First-principles data

formula & space group & system & measured & theory & remark & result \\
\hline
Ba$_2$HfZrO$_6$ & P4/mmm & - & - & PBE0@PBE & - & computed band gap 5.89 eV \\
HfSiO$_4$ & Ima2 & +1% uniaxial strain along [100], other dimensions held & unstrained HfSiO4 (amorphous): band gap = 6.0 eV & HSE06@PBE & - & computed band gap 6.15 eV \\
TaMo$_3$S$_8$ & P$\bar{6}$m2 & -0.5% biaxial strain in the (0001) plane & - & PBE+D3(BJ) & - & volume 17.5 Å³/atom \\
Si$_2$CO$_6$ & C2 & -2% uniaxial strain along [010] & - & SevenNet-l3i5 (machine-learned potential) & - & energy relative to the unstrained cell 1.571 meV/atom; uniaxial stress, positive in tension -2.307 GPa \\
Y$_2$ScInN$_4$ & R3m & -4.5% biaxial strain in the (0001) plane, other dimensions held & - & GGA-PBEsol & - & mean distance to the nearest neighbour 2.265 Å; shortest distance from In to its first shell of neighbours 2.266 Å; longest distance from In to its first shell of neighbours 2.289 Å \\
SnSi$_7$C$_8$ & R3m & +2% uniaxial strain along [11-20] & - & GGA-PBE & - & mean transverse strain -0.307 % \\
Ti$_3$Co$_3$GeSi$_2$ & P$\bar{6}$2m & - & - & GGA-PBEsol & - & net magnetic moment 0.00 μB/atom \\
MoWN2 & P-6m2 & -1% biaxial strain in the (0001) plane & - & PET-OMat-S (machine-learned potential) & - & energy relative to the unstrained cell 3.701 meV/atom; mean in-plane stress, positive in tension -5.945 GPa \\
HfTiAs$_2$Br$_2$ & - & two-dimensional (2D) nanosheet & - & GGA-PBE & doubtful & ionization energy 5.12 eV \\
TaNbC$_2$ & P$\bar{6}$m2 & - & - & GGA-PBEsol & - & density 9.600 g/cm³; mean distance to the nearest neighbour 2.125 Å; lattice constant a 3.680 Å; lattice constant c 4.394 Å; mean distance from the C site to its 4 nearest neighbours 2.143 Å \\
Al$_4$SbAs$_3$ & Pmm2 & - & - & PBE+D3(BJ) & - & computed band gap 0.84 eV \\
CrPS$_4$ & C2/m & spins ferromagnetic & CrPS4 (C2/m): ordered moment = 2.8 μB (for Cr, give or take 0.1, at 3 K, by neutron diffraction, on a powder) & rev-vdW-DF2 & - & largest spin moment on one atom 2.773 μB \\
KZnLaH6 & P3m1 & +4.5% shear strain between [0001] and [1-100] & - & GW (G₀W₀@PBE) & - & computed band gap 3.11 eV \\
Ba$_3$SrH$_6$N$_2$Se$_{12}$ & P$\bar{6}$ & at 8 GPa & - & r2SCAN meta-GGA & - & change in volume -17.86 % \\
Ge7Si & P3m1 & - & - & r2SCAN meta-GGA & - & computed smallest direct gap 0.352 eV \\
Cu$_4$In$_3$GaO$_8$ & P2/m & - & - & GGA-PBEsol & - & lattice constant a 5.594 Å; lattice constant b 3.222 Å; lattice constant c 11.52 Å; density 6.367 g/cm³; mean distance to the nearest neighbour 1.903 Å; β of the conventional cell 90.30 ° \\